Calculated properties

a Pourbaix diagram (r2SCAN, with tabulated energies of ions and oxides) predicts that CuZnSe2 (P3m1) (pH: 7) has a ΔG<sub>pbx</sub> (pH 7, 1.23 V) of 2.35 eV/atom, a fraction of atoms, not counting oxygen and hydrogen, that pass into solution or the gas phase at pH 7 and a potential of 1.23 V of 75 % and a Pilling–Bedworth ratio for the O-containing solids formed at pH 7 and 1.23 V of 0.2.

a Pourbaix diagram (r2SCAN, with tabulated energies of ions and oxides) gives rocksalt lanthanum monotelluride (pH: 7) a ΔG<sub>pbx</sub> (pH 7, 1.23 V) of 4.99 eV/atom, a fraction of atoms, not counting oxygen and hydrogen, that pass into solution or the gas phase at pH 7 and a potential of 1.23 V of 25 % and a Pilling–Bedworth ratio for the O-containing solids formed at pH 7 and 1.23 V of 1.0.

a Pourbaix diagram (r2SCAN, with tabulated energies of ions and oxides) gives α-tellurium dioxide (pH: 7) a ΔG<sub>pbx</sub> (pH 7, 1.23 V) of 0.26 eV/atom, a fraction of atoms, not counting oxygen and hydrogen, that pass into solution or the gas phase at pH 7 and a potential of 1.23 V of 100 % and a Pilling–Bedworth ratio for the O-containing solids formed at pH 7 and 1.23 V of 0.0.